Simulation summary

HSE predicts that a neutral S-on-Pt antisite in PtS2 (P-3m1) (27-atom cell) has a theoretical widest gap near the Fermi level of 0.356 eV and a theoretical gap between filled and empty levels of 0.356 eV. In experiments on undoped PtS2 (P-3m1), the band gap is 0.95 eV (layer-type structure). GGA-PBEsol gives a neutral C interstitial defect (C_{i}) in Li3Ga2 (R-3m) (cell size N_atoms = 35) a largest shift of a host atom of 0.468 Å. LDA gives a neutral N vacancy (site 2 of 8) in HfSi2N4 (Pm) (28-atom cell, from the pure elements) a formation energy of 3.8 eV. PBE+D3(BJ) gives neutral Te on the Hg site (Te_{Hg}) (site 3 of 6) in Hg6STe5 (P3m1) (pure-element reservoirs, 36-atom supercell) (remark: doubtful: it includes the strain energy of another functional's geometry) a formation energy of 1.9 eV. GGA-PBEsol predicts that ZrSnGe2O8 (C222) has a formation energy of -2.1 eV/atom. r²SCAN gives a two-dimensional structure of NbSe2 (P63/mmc) (2L) a work function of 5.7 eV. Experimentally, NbSe2 (P63/mmc) has a work function of 5.9 eV. GGA-PBEsol predicts that a (010)-oriented surface of PtPdSi2 (P21/m) (5.4 Å thin film) (remark: doubtful: it includes the strain energy of another functional's geometry) has a surface energy of 1.7 J/m2. GGA-PBEsol predicts that a (11-20)-oriented surface of CdSiAs2 (R3m) (4.1 Å thin film) has an ionization energy of 5.4 eV. GGA-PBE predicts that SrYTiB2O7 (R3) has a theoretical band gap of 0.0 eV. GGA-PBEsol predicts that a (100)-oriented surface of TaVN (P4/nmm) (7.6 Å thin film) has a work function of 3.9 eV. GGA-PBE gives a (110)-oriented surface of zinc-blende BAs (8.5 Å thin film) an ionization energy of 5.2 eV. GGA-PBE predicts that Li4Mg8Ga3Ag (Pm-3m) has a formation energy of -0.2 eV/atom. GGA-PBE gives NiH (Fm-3m) a lattice constant a of 3.720 Å, a density of 7.701 g/cm³, a mean distance to the nearest neighbour of 1.860 Å and a shortest distance between two atoms of 1.860 Å. In the lab, NiH (Fm-3m) shows a = 3.74 Å (powder, 120 K, neutron diffraction). GGA-PBEsol predicts that S substituting for F (S_{F}) in cubic SrF2 (1 out of 16) has a lattice constant a of 5.871 Å, a mean distance from the doped site to its 4 nearest neighbours of 2.703 Å and a change in volume per atom of 5.993 %. GGA-PBEsol gives a (001)-oriented surface of pyrite-type PdSb2 (12.9 Å thin film) a work function of 4.5 eV. r²SCAN predicts that a (001)-oriented surface of scheelite HfGeO4 (7.9 Å thin film) (remark: doubtful: it includes the strain energy of another functional's geometry) has a surface energy of 1.2 J/m2. GGA-PBE predicts that a (110)-oriented surface of rock-salt NaH (3.4 Å thin film) has an ionization energy of 4.3 eV. GGA-PBEsol gives a two-dimensional structure of GeAsSe an electron affinity of 3.8 eV. GGA-PBE gives a neutral Ge interstitial in PbGeSi14 (P-42m) (32-atom cell, from the pure elements) (remark: doubtful: it includes the strain energy of another functional's geometry) a formation energy of 2.5 eV. LDA gives a (11-20)-oriented surface of YAlO3 (R-3c) (7.9 Å thin film) (remark: doubtful: it includes the strain energy of another functional's geometry) a surface energy of 1.8 J/m2. r²SCAN gives a (110)-oriented surface of TiVCN (P4/mmm) (6.2 Å thin film) a density of states within about 0.2 eV of the Fermi level of 0.638 states/eV per atom. LDA predicts that Mn4Co3IrSi4 (Pm) has a density of 8.479 g/cm³, a mean distance to the nearest neighbour of 2.280 Å, a lattice constant a of 5.568 Å, a lattice constant b of 3.615 Å, a lattice constant c of 6.822 Å and a β of the conventional cell of 90.65 °. PBE+D3(BJ) predicts that a two-dimensional structure of HfSTe (P3m1) (1-layer) has a formation energy of -1.1 eV/atom. PET-OMAD-S (machine-learned potential) predicts that Ga substituting for Al (Ga_{Al}) in MgAu2Al (P63/mmc) (1 out of 8) has a substitution energy of 0.3 eV. PBE+D3 gives a sheet of CdBiO2Cl (P21/m) (1 layer) an ionization energy of 6.9 eV. r²SCAN gives a neutral O vacancy (next to 2 Sc and 1 Ta) in wolframite-type ScTaO4 (P2/c) (24-atom cell, from the pure elements) a formation energy of 7.1 eV. GGA-PBEsol gives a neutral Al monovacancy (V_{Al}) (next to 4 As) in GaAl3PAs3 (Pm) (cell size N_atoms = 32) a mean outward shift of the defect site's first shell of neighbours of -0.289 Å and a largest shift of a host atom of 0.309 Å. GGA-PBE predicts that Sc9Al6C2N13 (Cm) (dopants close together) (remark: doubtful: it includes the strain energy of another functional's geometry) has an interaction energy of the pair (negative for attraction) of -0.473 eV. GGA-PBE predicts that SrFe2As2 (I4/mmm) (remark: doubtful) has a density of states within about 0.4 eV of the Fermi level of 0.747 states/eV per atom. PBE+D3(BJ) gives ZrSnS4 (P3m1) a theoretical widest gap near the Fermi level of 0.893 eV and a theoretical gap between filled and empty levels of 0.893 eV. PET-OMat-S (machine-learned potential) predicts that the (010) surface of Ti2SiGe (C2/m) (7.3 Å film) has a surface energy of 1.5 J/m2. PET-MAD-S 1.6 (machine-learned potential) gives Cd3ZnS2Te2 (Cmm2) a volume of 28 Å³/atom.